Computed values

CdAg2Sn [F-43m] by LDA (remark: doubtful) -> electronic DOS in a window of about ±0.2 eV centered on the Fermi energy 0.349 states/eV per atom
2H-AgNiO2 [P63/mmc] by PBE -> electronic DOS in a window of about ±0.2 eV centered on the Fermi energy 0.544 states/eV per atom, spin polarization near E_F 71.04 %, largest atomic spin magnetic moment 0.704 μ_B [lab value: AgNiO2 (2H hexagonal, charge-ordered sqrt3 x sqrt3 cell, P6322): ordered moment = 1.522 μB (for Ni, 4 K, neutron powder diffraction)]
CuBr [P63mc] by PBEsol -> atomic volume 21.8 Å^3/atom [lab value: volume = 23.77 Å³/atom (diffraction)]
Sr3HfMn2O9 [P4/mmm] by r2SCAN (remark: not the ground state) -> net magnetization 0.41 μB per atom
VMnP2S6 [C2] by PBE (remark: doubtful: it includes the strain energy of another functional's geometry) -> enthalpy of formation -0.54 eV per atom
K2SeBr3I3 [R3m] by PBEsol -> crystal density 4.059 g/cm^3, nearest-neighbor distance averaged over all atoms 2.890 angstrom, lattice parameter along the a axis 7.707 angstrom, c-axis length 18.55 angstrom, ⟨d_NN⟩ (Se site, 6-fold coordination) 2.680 angstrom
Li3Hg [Pm-3m] by r2SCAN+rVV10 -> atomic volume 17.2 Å^3/atom [lab value: Li3Hg (Fm-3m): volume = 17.65 Å³/atom (diffraction)]
C [Fmmm], [100] axis strained uniaxially by -1% by LDA -> atomic volume 8.3 Å^3/atom [lab value: unstrained C (Fmmm): volume = 8.74 Å³/atom (diffraction)]
ordered Si0.5Ge0.5 [P3m1] by PBE -> calculated minimum vertical band gap 0.373 eV
KH2PO3Te [Cm] by PBEsol -> electron band mass 0.60 m_0
ordered CaBr1.5Cl0.5 [Pm], [001] axis strained uniaxially by +2.4% by revTPSS -> harmonic average of the effective mass of holes over crystal directions 1.679 m_0
TaMo3S8 [P-6m2] by r2SCAN -> electronic DOS in a window of about ±0.4 eV centered on the Fermi energy 0.166 states/eV per atom
L10 PtZn [P4/mmm], -3.6% biaxial strain in the (001) plane by PBE -> calculated band gap E_g 0.00 eV
TaTeSe, ultrathin sheet by LDA -> calculated band gap E_g 0.00 eV
ZrTe [P-6m2] by LDA -> enthalpy of formation -1.04 eV per atom
YScN2 [P4/mmm], -1.5% uniaxial strain along [100] by PBEsol -> lowest zone-center optical phonon frequency (negative if imaginary) -132.3 cm⁻¹
CrFeSTe [P3m1] by PBEsol -> mean carrier speed at the Fermi energy 1.844 10⁵ m/s, largest atomic spin magnetic moment 2.577 μ_B
CuAl4 [Ccce], external pressure of 10 GPa by MACE-MPA-0 (machine-learned potential) (remark: doubtful: it relaxed to a cell whose proportions differ from the given one's by over 8%) -> atomic volume 15.2 Å^3/atom
SrLaFe2O6 [R32] by PBE -> electronic DOS in a window of about ±0.2 eV centered on the Fermi energy 0.327 states/eV per atom, spin polarization near E_F -47.20 %, largest atomic spin magnetic moment 2.765 μ_B
Ni2Si [Fm-3m] by PET-OMat-S (machine-learned potential) -> lowest zone-center optical phonon frequency (negative if imaginary) 243.3 cm⁻¹
Janus SnSSe [P3m1] by LDA -> calculated band gap E_g 0.60 eV [lab value: SnSSe (alloy, P-3m1): band gap = 1.59 eV (nanostructure, diffuse reflectance)]
AlSc3O6 [R3] by r2SCAN -> calculated minimum vertical band gap 5.005 eV
BiSb3Se6, ultrathin sheet by PW91 (remark: doubtful) -> harmonic average of the effective mass of holes over crystal directions 1.154 m_0
h-BN [P63/mmc], [11-20] axis strained uniaxially by +1.6% by rev-vdW-DF2 -> atomic volume 9.0 Å^3/atom [lab value: unstrained BN (P63/mmc): volume = 9.04 Å³/atom (diffraction)]